Formula & Space group & System & Functional & Remark & Result & experimental value \\
\hline
B19 TiPt & - & - & PBEsol+DMFT & - & max. long-lived d moment (PM state) 0.224 μ_B; instantaneous d-shell moment (maximum over sites) 1.615 μ_B; QP mass enhancement 1.206 & - \\
In2S3 & C2/m & +2% biaxial strain in the (001) plane & CAM-B3LYP+SOC & - & computed direct band gap 4.388 eV & unstrained In2S3 (β, I41/amd): smallest direct gap = 2.03 eV (300 K, optical) \\
LaCoNiP2 & I-4m2 & - & HSE12 & doubtful: it relaxed to a cell whose proportions differ from the given one's by over 8% & mean atomic volume 16 Å³/atom & - \\
CsHI$_{2}$ & I4/mcm & - & HSE06 & - & computed bandgap 4.8 eV & - \\
Ti$_{4}$PtPd & P4/mmm & - & PBEsol & - & computed bandgap 0.0 eV & - \\
LaOsSi$_{3}$ & I4mm & - & r2SCAN & without LO-TO splitting & highest Γ-point phonon frequency 390 cm-1 & - \\
Au$_{2}$AsPO$_{8}$ & C2 & uniaxial ε_[010] = +3.6%, ε$_{⊥}$ = 0 & HSE06 & - & computed direct band gap 3.538 eV & - \\
KNa$_{2}$CdH$_{5}$ & Immm & - & PBEsol & without LO-TO splitting & highest Γ-point phonon frequency 1393 cm-1 & - \\
ScSbO$_{4}$ & P2$_{1}$/c & - & MACE-MPA-0 (machine-learned potential) & - & arithmetic mean of the Voigt and Reuss shear moduli 90.07 GPa; Hill Young's modulus E$_{H}$ 229.1 GPa; isotropic Poisson ratio (VRH) 0.272; aggregate compressional wave velocity V$_{P}$ 7.421 km/s; transverse wave speed c$_{T}$ in a polycrystalline solid 4.153 km/s; Θ$_{D}$ (elastic) 597.4 K & - \\
BAlNP & Pmc2$_{1}$ & - & LDA & doubtful: it includes the strain energy of another functional's geometry & heat of formation -0.5 eV atom⁻¹ & - \\
LaCuO$_{3}$ & R$\bar{3}$c & under uniaxial strain of +2.4% in the [0001] direction & mBEEF & - & mean density of states in a window of roughly ±0.2 eV centred on E$_{F}$ 0.262 states/eV per atom; strain energy 2.784 meV per atom; axial stress under uniaxial loading (tensile positive) 4.344 GPa & - \\
ZnO & P3m1 & - & PBEsol & - & mean atomic volume 12 Å³/atom & ZnO (P63mc): volume = 11.90 Å³/atom (298 K, diffraction) \\
Ba$_{3}$Sc$_{4}$O$_{9}$ & R$\bar{3}$ & - & r2SCAN & - & ε(0) 26 & - \\
aluminum monoxycarbide (Al$_{2}$CO) & P$\bar{4}$m2 & biaxial ε$_{∥}$ = +4.5%, (001) plane & PBEsol on HSE06 bands with spin–orbit coupling & - & isotropically averaged electron mobility μ$_{e}$ at 300 K 475.9 cm² V⁻¹ s⁻¹; electron mobility at 300 K averaged over directions in the strained plane 270.6 cm² V⁻¹ s⁻¹; 300 K electron mobility, perpendicular to the plane of strain 886.7 cm² V⁻¹ s⁻¹; μ$_{p}$ at 300 K (isotropic average) 120.8 cm² V⁻¹ s⁻¹; average hole mobility in the strained plane at 300 K 54.84 cm² V⁻¹ s⁻¹; μ$_{p}$ normal to the strained plane at 300 K 252.8 cm² V⁻¹ s⁻¹ & - \\
Zr$_{3}$SeS$_{5}$ & R3 & biaxial ε$_{∥}$ = -0.5%, (0001) plane & LDA & - & mean atomic volume 21 Å³/atom & - \\
Au6BSn2 & Fm-3m & - & AM05 & - & mean density of states in a window of roughly ±0.2 eV centred on E$_{F}$ 0.314 states/eV per atom & - \\
Cs2GeP2 & Ibam & -1.2% biaxial strain in the (100) plane & PBEsol & - & mean atomic volume 33 Å³/atom & - \\
GaAl$_{2}$N$_{3}$ & P$\bar{3}$m1 & - & SevenNet-0 (machine-learned potential) & - & mean atomic volume 9 Å³/atom & - \\
Ti$_{2}$NbV$_{2}$Fe & C2/m & biaxial ε$_{∥}$ = -4.5%, (100) plane & r2SCAN+rVV10 & - & mean density of states in a window of roughly ±0.2 eV centred on E$_{F}$ 0.830 states/eV per atom; strain energy 55.33 meV per atom; average in-plane normal stress (+ tensile, − compressive) -13.68 GPa & - \\
CdHg$_{3}$S$_{3}$Se & R3m & - & SevenNet-0 (machine-learned potential) & - & lowest zone-center optical phonon frequency (negative if imaginary) 18.87 cm-1 & - \\
In$_{3}$AlP$_{3}$Bi & R3m & - & PBEsol & - & compression modulus 59 GPa & - \\
InAl$_{2}$P$_{3}$ & I$\bar{4}$m2 & at a pressure of 6 GPa & PBEsol & without LO-TO splitting & highest Γ-point phonon frequency 463 cm-1 & - \\
zinc aluminum telluride (ZnAl$_{2}$Te$_{4}$) & P$\bar{4}$2m & - & evGW0@PBEsol & - & computed bandgap 2.4 eV & - \\
Ta$_{2}$W$_{2}$Nb & I4mm & - & TM & - & heat of formation -0.1 eV atom⁻¹ & - \\